DFT results

When tetragonal PtPd₂Au [P4/mmm] ((001) in-plane biaxial strain of +2%) is calculated with DFT-LDA (remark: doubtful), the energy relative to the unstrained structure is 5.469 meV/atom.
When triclinic Ag₂Al₂S₂TeSe [P1] (P1 ordered phase, 50% dissimilar pairs) is calculated with DFT (PBEsol), the formation energy from the elements is -0.43 eV atom⁻¹.
When tetragonal TaW₄Ru₄ [I4/mmm] is calculated with DFT-LDA, the V/N is 14.9 Å³/atom.
We ran r²SCANh on trigonal InMnGaCl₆ [P312] (spins antiparallel between neighbouring (10-11) planes) and found that its largest on-site spin moment is 4.535 Bohr magnetons.
We ran SevenNet-l3i5 (machine-learned potential) on tetragonal Mg₄MnPd₅ [P4/mmm] (remark: not the ground state) and found that its second-order elastic constant C44 is 40.74 GPa, its Poisson's ratio (Hill) is 0.391, its polycrystalline longitudinal elastic wave velocity vl is 4.705 km s⁻¹, its shear sound speed (polycrystalline) is 1.992 km s⁻¹ and its θD from elastic constants is 266.2 K.
Experiment gives Sr2CoO3Cl (P4/nmm) an ordered moment of 2.82 μB (for Co, 3 K, neutron powder diffraction). When tetragonal Sr₂CoO₃Cl [P4/nmm] (ferromagnetic) is calculated with r2SCAN meta-GGA (remark: doubtful: the run may have ended in a false, metastable or unconverged electronic or spin state), the mean density of states in a window of roughly ±0.4 eV centred on EF is 0.446 states/eV per atom, the spin polarisation near the Fermi level is -70.82 % and the largest on-site spin moment is 2.517 Bohr magnetons.
When V2CoNi2Si4 [P3m1] is calculated with DFT (PBEsol), the shear sound speed (polycrystalline) is 3.510 km s⁻¹ and the θD from elastic constants is 495.9 K.
We ran r2SCAN meta-GGA on Bi2O3 [P-421c] (+0.5% biaxial strain in the (001) plane) and found that its CBM effective mass is 0.35 m_e.
We ran HSE06+D3 on monoclinic ordered SnS₁.₅Se₀.₅ [Pm] and found that its calculated bandgap is 1.64 eV.
When trigonal V₂Pt₂Se₅Te₃ [P3m1] (ferromagnetic) is calculated with DFT-LDA, the total magnetic moment per atom is 0.21 μB per atom.
When cubic Cs₂KNiF₆ [Fm-3m] is calculated with TM, the mean density of states in a window of roughly ±0.2 eV centred on EF is 0.531 states/eV per atom, the spin polarisation near the Fermi level is 100 % and the largest on-site spin moment is 0.880 Bohr magnetons.
When tetragonal FeRh₂Al₃ [P4/mmm] (+1.8% shear, axes [100] and [001]) is calculated with DFT-LDA, the mean density of states in a window of roughly ±0.2 eV centred on EF is 0.543 states/eV per atom.
We ran r2SCAN meta-GGA on monoclinic MgHf₂N [C2/m] and found that its formation energy from the elements is -0.98 eV atom⁻¹.
We ran AM05 on orthorhombic Ca₄RhAl₃ [Pmm2] and found that its mean density of states in a window of roughly ±0.2 eV centred on EF is 0.634 states/eV per atom.
We ran HSE06 hybrid DFT on cubic Hf₂Zr₆ON [Fm-3m] (+1% [110] uniaxial strain) and found that its calculated bandgap is 0.00 eV.
When trigonal LaNiO₆Br [P312] (moments aligned in the same direction) is calculated with DFT (PBEsol), the V/N is 12.5 Å³/atom.